At the MACE-MPA-0 (machine-learned potential) level, chalcopyrite silver gallium diselenide [I$\bar{4}$2d, tetragonal] shows a volume per atom of 25.8 A^3/atom. As measured, it has a volume of 24.42 Å³/atom (diffraction).
According to PBE+D3(BJ), ZrPtS$_4$ [P2/m, monoclinic] has a volume per atom of 19.7 A^3/atom.
At the r2SCAN level, TlSe-type TlInS2 [I4/mcm] shows a volume per atom of 26.1 A^3/atom. Experiment gives TlInS2 (P63/mmc) a volume of 23.43 Å³/atom (diffraction).
At the PET-OMAD-S (machine-learned potential) level, AlBP$_2$ [C2/m, monoclinic] shows a volume per atom of 15.5 A^3/atom.
According to PET-MAD-S 1.6 (machine-learned potential), SnSi [Cmc2$_1$, orthorhombic] has a volume per atom of 27.4 A^3/atom.
At the PBE level, Cd$_3$Hg$_2$S$_4$Se [R3m, rhombohedral] shows a volume per atom of 27.1 A^3/atom.
At the PBEsol level, SnSiS$_2$Se$_2$ [C2, monoclinic] shows a volume per atom of 26.4 A^3/atom.
According to RPBE, K$_6$CTe [C2/m, monoclinic] (remark: doubtful: it relaxed to a cell whose proportions differ from the given one's by over 8%) has a volume per atom of 46.8 A^3/atom.
At the r2SCAN level, GaIn2P2As [Cm] shows a volume per atom of 24.7 A^3/atom.
According to PET-MAD-S 1.6 (machine-learned potential), Sc$_3$AlInN$_5$ [P2/m, monoclinic] has a volume per atom of 11.0 A^3/atom.
At the MACE-MPA-0 (machine-learned potential) level, MnCoGe$_2$ [P6/mmm, hexagonal] shows a volume per atom of 14.4 A^3/atom.
According to rev-vdW-DF2, SiH [P$\bar{3}$m1, trigonal] has a volume per atom of 16.2 A^3/atom. As measured, SiH (P-3m1) has a volume of 17.15 Å³/atom (diffraction).
According to rigid-ion Morse (force field), Ti$_2$SiO$_6$ [C2, monoclinic] has a volume per atom of 16.6 A^3/atom.
According to PBEsol, Al$_5$PSbAs$_3$ [Cm, monoclinic] has a volume per atom of 23.5 A^3/atom.
At the PBE level, MgZn$_2$Cd$_3$O$_6$ [Cm, monoclinic] shows a volume per atom of 14.4 A^3/atom.
At the PBE level, Zr$_3$TaSi$_2$Ge$_2$ [Fmmm, orthorhombic] shows a volume per atom of 18.2 A^3/atom.